Calculated properties

crystal & symmetry & system & functional & remark & result & expt. \\
\hline
orthorhombic PtSi & - & - & r2SCAN meta-GGA & - & enthalpy of formation -0.69 eV per atom & formation enthalpy -120 kJ/mol, or -0.62 eV/atom (298.15 K) \\
Sr$_2$GeS$_4$ & Ama2 & (110) surface & r2SCAN meta-GGA & - & ionisation energy 6.27 eV & - \\
MnFeGe & P-3m1 & - & r2SCAN meta-GGA & - & shear elastic modulus 56 GPa; E-modulus 141 GPa & - \\
VW$_2$Mo$_2$ & C2/m & (111) surface & r2SCAN meta-GGA & - & workfunction 4.69 eV & - \\
SrFeN$_2$ & P-1 & - & r2SCAN meta-GGA & - & volume per atom 14.4 A^3/atom & - \\
LaPd$_2$Sb$_2$ & P4/nmm & - & r2SCAN meta-GGA & - & magnetic moment 0.00 Bohr magnetons per atom & - \\
ordered Hg$_{0.5}$Zn$_{0.5}$PbSb$_2$ & I-4 & - & HSE06 with spin-orbit coupling & - & abs(E$_{node}$ − E$_F$) for the nearest Weyl or Dirac node (HSE06) 0.25 eV; Δk$_W$ of the Weyl points nearest E$_F$ (HSE06) 0.023 Å⁻¹; HSE06 minimum energy gap on a sphere centered on the Weyl/Dirac point nearest E$_F$ 0.002 eV; log₁₀ of the HSE06 free-electron density n (cm⁻³) at 300 K 20.1 & - \\
Ho2Ge2O7 & Fd-3m & - & TASK & 4f levels left out & excess of the minimum direct energy gap over E$_g$ (DFT, TASK functional) 0.17 eV & - \\
Hg$_3$BeS$_4$ & I-42m & temperature: 300 & DFT (PBEsol) & - & PBEsol phonon thermal conductivity in the c direction at 300 K from the Boltzmann transport equation 0.85 W/mK & - \\
V3Cr3Si2 & R32 & - & r2SCAN meta-GGA & - & bulk elastic modulus 239 GPa & - \\
Ru$_2$Ge$_3$ & Pbcn & (110) surface & r2SCAN meta-GGA & may be polar & surface energy σ 1.58 J m⁻² & - \\
InGa2N3 & Cmc21 & - & r2SCAN meta-GGA & - & phononic thermal conductivity κ$_{ph}$ parallel to the crystallographic a axis at 300 K from the BTE at the r2SCAN level 62.56 W/mK; lattice thermal conductivity along the b axis at 300 K (BTE, r2SCAN) 66.90 W/mK; lattice thermal conductivity along [001] at 300 K obtained by solving the BTE with r2SCAN force constants 68.89 W/mK; phonon MFP at 50% of cumulative κ$_L$ at 300 K from the Boltzmann transport equation with r2SCAN 435.9 nm; average LTC at 300 K excluding isotope scattering, from r2SCAN Boltzmann transport calculations 69.94 W/mK; four-phonon scattering fraction for heat-carrying modes at 300 K from the Boltzmann transport equation with r2SCAN 4.0 % & - \\
Zr$_2$GeAs$_3$ & P-4m2 & - & r2SCAN meta-GGA & - & volume per atom 19.1 A^3/atom & - \\
CdBeSe$_2$ & Pna2$_1$ & - & r2SCAN, at 0 K, by one route & - & spontaneous polarization 58.6 μC/cm2 & - \\
Ca3PtZn2 & Pnma & - & r2SCAN meta-GGA & - & enthalpy of formation -0.54 eV per atom & - \\
Li4Co3Fe3Sb2O16 & P1 & - & r2SCAN+U+rVV10 & - & density 5.08 g/cm3 & - \\
alpha-AgGaO2 & R-3m & - & HSE06 with spin-orbit coupling where it matters, at 300 K & - & m*$_{DOS}$,e (HSE06) 0.38 mₑ & - \\
L12 Pd$_3$Au & - & - & r2SCAN meta-GGA & - & shear elastic modulus 48 GPa; E-modulus 133 GPa & - \\
CaGdAlO$_4$ & I4mm & - & r2SCAN meta-GGA & - & density 6.02 g/cm3; energy relative to competing phases 5 meV per atom; cohesive energy of the solid 6.48 eV per atom & - \\
CaYCuAs$_2$ & P6$_3$mc & (11-23) surface & r2SCAN meta-GGA & - & surface energy σ 1.11 J m⁻² & - \\
pyrochlore Lu$_2$Ti$_2$O$_7$ & - & - & HSE06 hybrid DFT & - & theoretical bandgap 4.32 eV & - \\
Ca3MgSe4 & Cmmm & temperature: 300 & HSE06 hybrid DFT & - & lattice contribution to the thermal conductivity at 300 K, maximum over all directions (Boltzmann transport, HSE06) 5.19 W/mK; average isotopically pure lattice thermal conductivity at 300 K (BTE, HSE06) 5.04 W/mK; 4-phonon scattering normalised by total scattering for heat-transporting modes at 300 K (phonon Boltzmann equation, HSE06 hybrid DFT) 17.0 %; phonon mean free path at 50% cumulative lattice thermal conductivity at 300 K (BTE, HSE06) 26.2 nm; BTE-calculated a-axis lattice thermal conductivity κ$_L$ at T = 300 K at the HSE06 level 4.52 W/mK; HSE06-BTE κ$_l$ ∥ b at 300 K 5.08 W/mK & - \\
Pt$_{13}$Ag$_3$ & P-6m2 & - & r2SCAN meta-GGA & - & enthalpy of formation 0.03 eV per atom & - \\
AgHg$_2$InTe$_4$ & I-42m & (001) surface & r2SCAN+rVV10 & - & ionisation energy 5.26 eV & - \\
Fe$_7$Al & Im-3m & (110) surface & r2SCAN meta-GGA & - & surface energy σ 2.38 J m⁻² & - \\
Bi & C2/m & - & r2SCAN, with independent particles & - & imaginary refractive index k of the film at 193 nm 1.80; 193 nm refractive index (RI) of the film 0.91 & - \\
Cu$_2$HgSiTe$_3$S & Cm & - & HSE06 hybrid DFT & - & theoretical bandgap 0.79 eV & - \\
Ti$_3$VC$_4$ & Cmmm & - & r2SCAN with the coupling to phonons & - & Sommerfeld coefficient γ (r2SCAN, SOC-corrected where applicable) 8.22 mJ/(mol K²) & - \\
CaCu$_6$Ge$_2$ & P4/mmm & (113) surface & r2SCAN meta-GGA & - & workfunction 4.19 eV & - \\
RbCO$_2$N$_4$ & P-1 & - & HSE06 hybrid DFT & - & theoretical bandgap 2.95 eV & - \\
SnSi2Te6 & C2/c & - & Boltzmann equation in r2SCAN+rVV10 & - & coherence fraction κ$_C$/(κ$_P$ + κ$_C$) at 300 K from r2SCAN BTE calculations 11.84 %; ratio of κ$_L$ in the most conductive direction to that in the least conductive at 300 K (Boltzmann transport, r²SCAN) 1.33; smallest principal value of the lattice thermal conductivity tensor at 300 K from the Boltzmann transport equation with r²SCAN 0.65 W/mK; mean phonon Γ/ω at 300 K (r2SCAN BTE) 2.04 %; κ$_l$,avg (300 K, phonon BTE, r2SCAN) 0.77 W/mK & - \\
Sc$_3$TiN$_4$ & Cmmm & - & isotropic Eliashberg theory in r2SCAN & - & isotropic Eliashberg T$_c$ (r2SCAN, SOC-corrected where applicable) 0.0 K & - \\